First-principles data

At the AM05 level, ordered HgSe0.25Te0.75 (R3m, #160) (+0.5% uniaxial strain along [0001]) shows a V/N of 33.7 Å³/atom. At the EAM (force field) level, FePtNi2 (Pmma) (+1.2% uniaxial strain along [100]) shows a V/N of 11.7 Å³/atom. At the DFT (PBE) level, HfZrO4 (P-4m2) (-0.5% biaxial strain in the (110) plane) shows a V/N of 11.3 Å³/atom. At the GFN1-xTB (tight binding) level, zincblende BP (+1.5% biaxial strain in the (001) plane) shows a V/N of 12.2 Å³/atom. In experiments on unstrained BP (F-43m), the volume is 11.68 Å³/atom (diffraction). According to DFT (PBEsol), Ta4Co6RhCu (Cm, #8) has a V/N of 12.7 Å³/atom. According to DFT (LDA), ThAl (Cmcm, #63) has a V/N of 25.4 Å³/atom. According to PET-OMat-S (machine-learned potential), Fe2CoNi (P4/mmm, #123) (+1% biaxial strain in the (100) plane) has a V/N of 11.4 Å³/atom. At the PET-OMat-S (machine-learned potential) level, LiLaV2O7 (I-4m2, #119) shows a V/N of 12.2 Å³/atom. According to MACE-MPA-0 (machine-learned potential), PtTe (P4_2/mmc, #131) has a V/N of 27.2 Å³/atom. Experimentally, PtTe (P63/mmc) has a volume of 19.93 Å³/atom (diffraction). At the DFT (PBE) level, Li2BiSbS4 (Pmma) (at 0.5 GPa) shows a V/N of 20.9 Å³/atom. At the WC level, In4Sb3I3 (P2/m, #10) (-2.25% biaxial strain in the (001) plane) shows a V/N of 32.2 Å³/atom. At the MACE-MPA-0 (machine-learned potential) level, Zr5Te2Se2 (C2/m, #12) shows a V/N of 23.9 Å³/atom. According to PET-MAD-S 1.6 (machine-learned potential), PtBi2 (P31m) (+2.4% biaxial strain in the (0001) plane) has a V/N of 27.0 Å³/atom. Experimentally, unstrained PtBi2 (Pa-3) has a volume of 25.09 Å³/atom (diffraction). According to WC, ZrS2 (Fm-3m, #225) has a V/N of 19.8 Å³/atom. At the DFT (LDA) level, Hg3Bi (Fm-3m, #225) shows a V/N of 24.1 Å³/atom. At the PBE+D3(BJ) level, MoReS4 (P-6m2, #187) shows a V/N of 17.0 Å³/atom. At the DFT (PBEsol) level, ordered In0.5Al0.5N (P3m1, #156) (-2% biaxial strain in the (11-20) plane) shows a V/N of 12.6 Å³/atom. At the DFT (PBE) level, TiCo2NiSi2 (Pmn2_1, #31) shows a V/N of 12.2 Å³/atom. According to DFT (PBE), L10 NiFe (P4/mmm) has a V/N of 11.3 Å³/atom. As measured, NiFe (P4/mmm) has a volume of 11.49 Å³/atom (diffraction). At the DFT (LDA) level, Ti2SiGe (Pmmm) shows a V/N of 14.6 Å³/atom. At the DFT (PBEsol) level, MoAs (I4_1md, #109) (+0.5% biaxial strain in the (001) plane) shows a V/N of 16.0 Å³/atom. According to DFT (PBEsol), Nb2CN (P3m1, #156) has a V/N of 13.4 Å³/atom. According to DFT (PBEsol), HfZrTiN3 (P3m1) (+0.75% biaxial strain in the (0001) plane) has a V/N of 10.9 Å³/atom. At the PBEsol+D3 level, AlBiO3 (R-3, #148) (-1.2% biaxial strain in the (0001) plane) (remark: doubtful: it relaxed to a cell whose proportions differ from the given one's by over 8%) shows a V/N of 13.2 Å³/atom. According to DFT (PBEsol), ordered Mg0.25Cd0.375Hg0.375O (Pm, #6) has a V/N of 15.3 Å³/atom. At the PET-OMAD-S+D3(BJ) (machine-learned potential) level, ordered MoSe0.5Te1.5 (P3m1, #156) (-1.5% biaxial strain in the (0001) plane) shows a V/N of 21.3 Å³/atom. According to DFT (PBE), BaNi2As2 (C2/m, #12) (-2% biaxial strain in the (001) plane) has a V/N of 20.0 Å³/atom. At the WC level, ordered Mg0.5Zn0.5O (Cm, #8) shows a V/N of 12.0 Å³/atom. At the DFT (PBEsol) level, CsCl-type SiRu shows a V/N of 12.4 Å³/atom. According to DFT (PBE), Si (R-3m, #166) (at 10 GPa) has a V/N of 15.0 Å³/atom. In experiments on Si (Fd-3m) at ambient pressure, the volume is 20.02 Å³/atom (diffraction). According to DFT (PBEsol), BaSrTi2O6 (Imm2) (-0.75% biaxial strain in the (001) plane) has a V/N of 12.1 Å³/atom. According to DFT (PBEsol), wurtzite ZnSe (P63mc) has a V/N of 22.3 Å³/atom. Experimentally, ZnSe (P63mc) has a volume of 22.39 Å³/atom (diffraction).